Computed values

crystal  symmetry  case  method  V/N [Å³ per atom]  measured
TlInZnSiTe4  I222, orthorhombic  -  r²SCANh+SOC  31  -
PdRuF6  R-3, rhombohedral  -0.5% (0001) biaxial strain  PBEsol  13  -
KZrSbO5  C2/c, monoclinic  -  r2SCAN  16  -
hafnium ditelluride  P63mc, hexagonal  +2% (0001) biaxial strain  r²SCAN+rVV10  32  -
SrNi2As2  I4/mmm  +3% biaxial strain in the (100) plane  r2SCAN  19  -
AuSnSb2  Cmmm, orthorhombic  at 2 gigapascals  TM  24  -
Ta2HfW3  Cmmm, orthorhombic  -  PBEsol  17  -
AgAsSnS4  Imma, orthorhombic  -  PBEsol  22  -
SrCa2As2  P-3m1, trigonal  +2.4% (0001) biaxial strain  optB88-vdW  31  -
In6NP4As  P3m1, trigonal  -  OFR2  24  -
PdO2F  C2221, orthorhombic  -  vdW-DF-C09  11  -
RbSrCO3F  P-6m2, hexagonal  -1% (10-10) biaxial strain  r²SCAN+D3(BJ)-ATM  16  unstrained RbSrCO3F (P-6m2): volume 16.65 Å³/atom (293 K, diffraction)
MgAcGeBr  R-3m, rhombohedral  -  r²SCAN+D3(BJ)  31  -
LaMoGeN  P4/nmm, tetragonal  -  r2SCAN  18  -
Sn2Si3C4Ge  P3m1, trigonal  uniaxial [11-20] strain of +1%  PET-MAD-S 1.6 (machine-learned potential)  15  -
Sr6S5  C2/m, monoclinic  -  N12  29  -
La3SbBiAs  C2/c, monoclinic  at 1.5 gigapascals  PET-MAD-S 1.6 (machine-learned potential)  33  -
WSi2C3  Imm2, orthorhombic  uniaxial [001] strain of +0.75%  r2SCAN  11  -
gallium sesquisulfide  R-3c, rhombohedral  -  HSE06  18  Ga2S3 (Cc): volume 21.34 Å³/atom (294 K, diffraction)
HfNbSi2C4  P3m1  -0.75% biaxial strain in the (0001) plane  MACE-MPA-0 (machine-learned potential)  13  -
SrYAuSeTe2  Cmcm, orthorhombic  -  SevenNet-0 (machine-learned potential)  29  -
IrPt  Pm-3m, cubic  -  LDA  15  -
Ti3S2Se2Te2  P3m1, trigonal  -  r²SCAN+D3(BJ)  23  -
ordered Ba2Zn0.5Cd0.5  Cmmm, orthorhombic  -3% (001) biaxial strain  PET-OMat-S (machine-learned potential)  44  -